DFT results

* Si (C2/m): LDA (remark: without LO-TO splitting) highest zone-center phonon 541 cm-1 [measured: Si (Fd-3m): highest zone-centre phonon 520 cm⁻¹ (Raman scattering)]
* bismuth sulfide (BiS₂) (C2/c): r²SCAN electron effective mass 0.23 m_e
* Mn-Fe-Pd-Ni compound MnFe₃Pd₃Ni (Pmm2), +0.8% biaxial strain in the (001) plane: SevenNet-l3i5 (machine-learned potential) energy relative to the unstrained cell 1.466 meV/atom, mean in-plane stress, positive in tension 2.267 GPa
* CO₂ (P4₂/mnm): LDA volume 12.3 Å³/atom [measured: CO2 (Pa-3): volume 14.82 Å³/atom (150 K, diffraction)]
* Mn-Co-Cd compound Mn₂CoCd (F-43m): WC (remark: not the ground state) magnetic moment 1.85 μB/atom
* Ti-Ni-Al compound TiNiAl₄ (I2₁2₁2₁): r²SCAN density of states within about 0.4 eV of the Fermi level 0.485 states/eV per atom, energy relative to the F222 order -65.31 meV/atom
* Mg-Cd-Pt-Ga compound MgCdPt₄Ga₂ (Cmmm): vdW-DF2 density of states within about 0.2 eV of the Fermi level 0.385 states/eV per atom
* Pd-Hg-Cu compound PdHgCu₃ (C2/c): OFR2 (remark: doubtful: it includes the strain energy of another functional's geometry) formation energy 0.00 eV/atom
* Zr-In-Al-Ga compound Zr₄In₂AlGa (Cmmm): r²SCAN longest distance from Zr to its first shell of neighbours 3.102 Å
* In6S2OSe6 (Imm2): LDA calculated smallest direct gap 0.879 eV
* Pd-Al compound PdAl₂ (Fm-3m), -0.5% biaxial strain in the (110) plane: r²SCAN density of states within about 0.2 eV of the Fermi level 0.367 states/eV per atom, mean Fermi velocity 11.09 10⁵ m/s, energy relative to the unstrained cell 0.306 meV/atom, mean in-plane stress, positive in tension -0.750 GPa
* InGaAl2BAs5 (Cm): GGA-PBEsol formation energy -0.17 eV/atom
* Ta-Pd compound Ta₂Pd (I4/mcm): r²SCAN density of states within about 0.2 eV of the Fermi level 0.869 states/eV per atom
* titanium selenide (Ti₃Se) (Cmcm): vdW-DF-cx density of states within about 0.2 eV of the Fermi level 0.810 states/eV per atom
* NiPdIn2 (Pmm2): optB86b-vdW (remark: doubtful: it includes the strain energy of another functional's geometry) energy relative to the Pmmm order 2.155 meV/atom
* V-Fe compound V₃Fe₄ (I4/mmm): r²SCAN (remark: doubtful) magnetic moment 0.89 μB/atom
* RhBaO₆Br (P312): EV93 hole mass (harmonic mean over directions) 2.266 m_e
* NS₂ (Im-3): r2SCAN+D3(BJ) volume 20.5 Å³/atom
* palladium nickel germanide (Pd₅NiGe₄) (Pm), +1.5% uniaxial strain along [100]: MACE-MPA-0 (machine-learned potential) energy relative to the unstrained cell 0.312 meV/atom, uniaxial stress, positive in tension 0.447 GPa
* tungsten niobium sulfide (W₂NbS₆) (P-6m2): r2SCAN+D3(BJ) formation energy -1.07 eV/atom
* beryllium mercury sulfide (BeHg₃S₄) (P-43m), +1.2% biaxial strain in the (001) plane: PET-OMat-S (machine-learned potential) energy relative to the unstrained cell 1.277 meV/atom, mean in-plane stress, positive in tension 0.720 GPa
* In₄Cs₄Po₃Te (Cm): HSE calculated band gap 0.00 eV
* AgYSSe (P2₁), at 4 GPa: GGA-PBEsol calculated band gap 0.89 eV
* strontium gold aluminum germanide (Sr₂Au₃AlGe₄) (P-4m2), -0.8% uniaxial strain along [001]: GGA-PBEsol density of states within about 0.2 eV of the Fermi level 0.302 states/eV per atom, energy relative to the unstrained cell 0.263 meV/atom, uniaxial stress, positive in tension -0.520 GPa